Computed values

revTPSS gives NbSiO4 [P2] a calculated band gap of 0.0 eV.

LDA predicts that trigonal Pd$_5$CuSn$_6$ [P$\bar{3}$m1] (on the lattice of Au5CuSn6) has a calculated band gap of 0.0 eV.

r2SCAN gives rhombohedral ordered MgGe$_{0.5}$Si$_{0.5}$O$_3$ [R3] (R3 order with 75% unlike pairs) a calculated band gap of 4.0 eV.

PBE+D4 predicts that trigonal ordered In$_{0.25}$Ga$_{0.75}$Te [P3m1] (-1% uniaxial strain along [1-100]) (remark: doubtful: the gap is so narrow that the bands may be crossed or inverted) has a calculated band gap of 0.1 eV.

PBE predicts that V2InC [P63/mmc] (-1.5% uniaxial strain along [1-100]) has a calculated band gap of 0.0 eV.

HSE06@PBE predicts that a 2D sheet of Ge$_2$PBr (+2.4% uniaxial strain along a shortest lattice vector) has a calculated band gap of 1.4 eV.

PBEsol0 predicts that tetragonal MgHfO$_3$ (magnesium hafnate) [P4mm] (on the lattice of MgTiO3) has a calculated band gap of 4.2 eV.

HSE06@PBE predicts that trigonal ordered Cd$_{0.25}$Zn$_{0.75}$S$_{0.875}$Se$_{0.125}$ [P3m1] (+1.6% biaxial strain in the (0001) plane) has a calculated band gap of 2.4 eV.

r2SCAN0 predicts that rhombohedral Pb$_3$ZnSe$_4$ [R$\bar{3}$m] has a calculated band gap of 1.4 eV.

r2SCAN gives orthorhombic SrCoOTe [Cmcm] a calculated band gap of 0.0 eV.

TASK gives hexagonal MoSSe [P6$_3$mc] (-0.8% uniaxial strain along [1-100]) a calculated band gap of 1.0 eV. As measured, MoSSe (P3m1) has a band gap of 1.96 eV (film, 1 layer, 13 K, scanning tunnelling spectroscopy).

r2SCAN predicts that anti-PbCl2-type caesium selenide (started as Pnma) has a calculated band gap of 2.4 eV.

PBE0@PBE predicts that HfO2 [P42/nmc] has a calculated band gap of 7.1 eV. Experiment gives HfO2 (monoclinic, P21/c) a band gap of 5.7 eV.

HSE06 gives CaCoO2 [P4/mmm] (+2% uniaxial strain along [100]) a calculated band gap of 0.0 eV.

HSE06 predicts that rock salt mercuric telluride (started as R-3m) has a calculated band gap of 0.0 eV. Experimentally, HgTe (zincblende, F-43m) has a band gap of 0.0 eV (298 K, zero-gap, direct).

PBE gives tetragonal BaNiSnTe$_4$ [I$\bar{4}$] (+1.5% biaxial strain in the (001) plane) a calculated band gap of 0.0 eV.